{"compound": "WMo3S8", "space_group": "Imm2", "system": "+0.75% uniaxial strain along [100]", "method": "PBE+D3(BJ)", "volume per atom [Å3/atom]": 17.4}
{"compound": "Nb3Ru2Al3", "space_group": "Pmm2", "method": "DFT (PBE)", "volume per atom [Å3/atom]": 15.8}
{"compound": "rock-salt ScS", "space_group": "Fm-3m", "system": "-0.75% biaxial strain in the (110) plane", "method": "BLYP", "volume per atom [Å3/atom]": 18.6, "measured": "unstrained ScS (Fm-3m): volume = 17.23 Å³/atom (diffraction)"}
{"compound": "C3Hf2Zr", "space_group": "P2_1/m", "method": "r2SCAN meta-GGA", "volume per atom [Å3/atom]": 12.7}
{"compound": "Pb3HfNb2O9", "space_group": "Cmmm", "system": "-1% biaxial strain in the (001) plane", "method": "DFT (PBEsol)", "volume per atom [Å3/atom]": 13.2}
{"compound": "IPW", "space_group": "P-6m2", "system": "at 4 GPa", "method": "PBE+D3(BJ)", "volume per atom [Å3/atom]": 18.7}
{"compound": "ScAlO3", "space_group": "R3c", "system": "at 2.5 GPa", "method": "rigid-ion Morse (force field)", "volume per atom [Å3/atom]": 9.9, "measured": "ScAlO3 (Pnma) at ambient pressure: volume = 9.30 Å³/atom (293 K, diffraction)"}
{"compound": "ordered SrZr0.5Ti0.5O3", "space_group": "Pmm2", "method": "SevenNet-l3i5 (machine-learned potential)", "volume per atom [Å3/atom]": 13.8}